When LiCl (space group Pm-3m) is calculated with SevenNet-l3i5 (machine-learned potential), the volume per atom is 17.5 Å³ per atom. In the lab, LiCl (Fm-3m) shows a volume of 17.00 Å³/atom (diffraction). When ZrCoBi (space group F-43m) is calculated with HSE06, the computed band-gap energy is 1.31 eV. When BaMgS2 (space group R-3m) is calculated with GW (G₀W₀@PBE), the computed minimum direct band gap is 3.865 eV. When ScLuO3 (space group P-3m1) is calculated with PBEsol (remark: without LO-TO splitting), the highest Γ-point phonon frequency is 585 1/cm. We ran PBE on BeCdO2 (space group P3m1) and found that its volume per atom is 11.4 Å³ per atom. When zinc-blende Sn0.5Si0.5 (Pmm2-ordered, unlike-pair fraction 100%) is calculated with PBE, the ΔE relative to the Pmma configuration is -11.85 meV per atom. We ran PBEsol on cubic perovskite PbSnO3 (space group Pm-3m) (at 4 GPa, started as Pmmm) and found that its enthalpy with the Pm-3m phase taken as zero is 0.00 meV per atom. We ran LDA on LuIn2Bi2As (space group P-6m2) (under 0.5 GPa) and found that its computed band-gap energy is 0.00 eV. We ran HSE06@PBE on ordered ZnS0.5Se0.5 (space group P-4m2) and found that its computed minimum direct band gap is 2.744 eV. When B19 WIr (space group Pmma) (+2.25% shear strain between [001] and [010]) is calculated with LAK, the computed band-gap energy is 0.00 eV. When cubic perovskite CsSnF3 is calculated with HSE06, the computed minimum direct band gap is 2.211 eV. When BiGaSe2Te (space group Cm) is calculated with r2SCAN, the directional harmonic mean hole mass ⟨1/mh*⟩⁻¹ is 0.274 m₀. When ordered Ga0.5Al0.5N (space group R-3m) is calculated with LDA, the volume per atom is 8.7 Å³ per atom. We ran r2SCAN on Hf4CN3 (space group C2/m) (C2/m-ordered, unlike-pair fraction 42%) and found that its computed band-gap energy is 0.00 eV. We ran PBEsol on ordered Sn0.75Si0.25O2 (space group P2) ([100] axis strained by +3%, remaining dimensions unchanged) and found that its strain energy is 8.183 meV per atom and its uniaxial stress σ (positive in tension) is 8.471 GPa. When K5Sr2Bi3 (space group I4/mmm) is calculated with PBE+D3 (remark: doubtful: the gap is so narrow that the bands may be crossed or inverted), the computed band-gap energy is 0.07 eV. We ran LDA on In3B5N8 (space group P3m1) (remark: doubtful: it includes the strain energy of another functional's geometry) and found that its formation energy from the elements is -0.08 eV/atom. When WS3 (space group Pm-3m) is calculated with r2SCAN, the density of states at the Fermi level is 0.610 states/eV per atom. When TlCl (space group Fm-3m) is calculated with PBE, the GH is 7.05 GPa, the Young's modulus (Voigt–Reuss–Hill average) is 18.75 GPa, the second-order elastic constant C11 is 36.95 GPa, the second-order elastic constant C12 is 8.98 GPa and the second-order elastic constant C44 is 4.29 GPa. In experiments on TlCl (Pm-3m), the shear modulus is 9 GPa and the Young's modulus is 24 GPa. When TiNbSi2 (space group Pmmm) is calculated with LDA, the electronic density of states near the Fermi level (within about 0.2 eV) is 0.588 states/eV per atom and the mean Fermi speed is 4.616 10⁵ m/s. We ran revPBE+D3(BJ) on Ga3InP4 (space group Cm) (remark: doubtful: it includes the strain energy of another functional's geometry) and found that its formation energy from the elements is -0.30 eV/atom. When La2MnTiO6 (space group Fm-3m) is calculated with MACE-MPA-0 (machine-learned potential), the volume per atom is 12.8 Å³ per atom. When a sheet of Ge2CO2 (-1.5% biaxial strain in its plane) is calculated with PBEsol, the electron affinity is 5.78 eV. When B1 NbC is calculated with PBEsol, the electronic density of states near the Fermi level (within about 0.2 eV) is 0.363 states/eV per atom, the mean Fermi speed is 8.169 10⁵ m/s, the GH is 215.6 GPa, the Young's modulus (Voigt–Reuss–Hill average) is 528.1 GPa, the second-order elastic constant C11 is 712.5 GPa and the second-order elastic constant C12 is 123.4 GPa. Measurements on NbC (Fm-3m) find a shear modulus of 188 GPa (B1, 300 K), a Young's modulus of 580 GPa, a C11 of 620 GPa (rock salt, single crystal) and a C12 of 200 GPa (rock salt, single crystal).